Computed values

compound  symmetry  system  method  remark  result  observed
NaBiCl4  -  sheet  HSE06@PBE  -  conduction band minimum below the vacuum level 4.38 eV  -
Nb3Mo4  C2/m  (110) surface, 8.7 Å film  DFT-PBE  -  D(E) averaged from about 0.2 eV below to about 0.2 eV above EF 0.774 states/eV per atom  -
α-SnO  No. 129  sheet, 3-layer stack  DFT (LDA)  -  conduction band minimum below the vacuum level 4.03 eV  SnO (P4/nmm): electron affinity = 3.8 eV (printed film about 4 nm thick, UPS)
Cd6SnSb  No. 123  Al_Sn defect, 1 of 4 replaced  r²SCAN+rVV10  doubtful: it includes the strain energy of another functional's geometry  substitutional energy 0.41 eV  -
PtNiSi  No. 216  (1 1 0)-oriented surface, 3.9 Å thick layer  DFT-PBEsol  -  average nearest-neighbour interatomic distance 2.349 angstrom; slab thickness between the outermost nuclei 2.005 angstrom; shortest interatomic distance d_min 2.339 angstrom  -
AlScInN3  No. 156  V_N⁰ defect (next to 3 In and 3 Sc), 24 atoms per supercell  DFT-PBE  -  average outward displacement of the defect's nearest neighbors -0.004 angstrom; largest displacement of a host atom 0.069 angstrom  -
MgSn5O6  No. 25  -  SevenNet-l3i5+D3(BJ) (machine-learned potential)  -  bulk modulus 36 GPa  -
ZrS  No. 129  -  DFT-PBE  -  atomic volume 18.0 Å³ per atom  volume = 19.88 Å³/atom (diffraction)
Ni3In2Bi2  No. 12  (0 0 1)-oriented surface, 5.2 Å thick layer  BLYP  doubtful  D(E) averaged from about 0.2 eV below to about 0.2 eV above EF 0.931 states/eV per atom  -
In4GaP2As3  No. 160  -  PET-OMat-S (machine-learned potential)  without LO-TO splitting  highest optical phonon frequency at Γ 310 1/cm  -
NbMoSe4  Cm  -  PBE+D3(BJ)  -  mean interlayer distance 6.156 angstrom  -
InGaSSe  No. 160  sheet, 3-layer stack  DFT-HSE06  -  calculated direct band gap 1.811 eV  -